Computed values

crystal & space group & case & measured & method & remark & result \\
\hline
KInSe$_{2}$ & P$\bar{3}$m1 & - & - & GGA-PBEsol & - & static relative permittivity 14 \\
HfPtPd$_{2}$ & P4/mmm & - & - & GGA-PBEsol & - & mean atomic volume 16 Å³/atom \\
Rb$_{2}$CuBi & Cmcm & - & - & DD-r²SCANH+SOC & - & calculated smallest valence-to-conduction band gap at the same k-point 1.655 eV \\
Sr$_{2}$CuO$_{4}$ & I4/mmm & - & - & GGA-PBEsol & - & lowest Γ-point phonon frequency excluding acoustic modes (imaginary reported as negative) 121.8 cm⁻¹ \\
VIr & Pm$\bar{3}$m & - & VIr (P4/mmm): volume = 13.79 Å³/atom (diffraction) & MS1 & - & mean atomic volume 14 Å³/atom \\
Ca$_{3}$Nb$_{2}$O$_{8}$ & R$\bar{3}$m & - & - & r²SCAN+rVV10 & - & E$_{f}$ -3.1 eV/atom \\
KAsF$_{4}$ & C2 & (001) biaxial strain, ε = +1.5% & - & r²SCAN & - & lowest Γ-point phonon frequency excluding acoustic modes (imaginary reported as negative) 88.13 cm⁻¹; ε$_{∞}$ (isotropic average) 2.122; direction-averaged n(0) 1.457 \\
InAl$_{3}$P$_{3}$Sb & P3m1 & cell parameters taken from InAl$_{3}$P$_{3}$As & - & r²SCAN & - & mean nearest-neighbor separation 2.386 Å; mean bond length between the Sb site and its 4 nearest neighbours 2.544 Å \\
InAlN$_{2}$ & P3m1 & +1.5% axial strain in the [0001] direction & Al0.5In0.5N (alloy, wurtzite, P63mc): optical gap = 2.56 eV (film, sputtered on sapphire, degenerate n-type 10^20-10^21 cm-3, Burstein-Moss shifted) & HSE06@PBE & - & calculated smallest valence-to-conduction band gap at the same k-point 1.914 eV \\
BaCu4As2 & Cmmm & - & - & r²SCAN & - & lowest Γ-point phonon frequency excluding acoustic modes (imaginary reported as negative) 37.31 cm⁻¹ \\
trigonal Se & P3121 & at 4 GPa & Se (trigonal, P3121) at ambient pressure: highest zone-centre phonon = 233 cm⁻¹ (vibrational spectroscopy) & r²SCAN+D3(BJ) & without LO-TO splitting & highest phonon wavenumber at q = 0 (without LO–TO splitting) 214 cm⁻¹ \\
Cd$_{3}$ZnSe$_{4}$ & P$\bar{4}$3m & - & - & GGA-PBEsol & doubtful & static relative permittivity 13 \\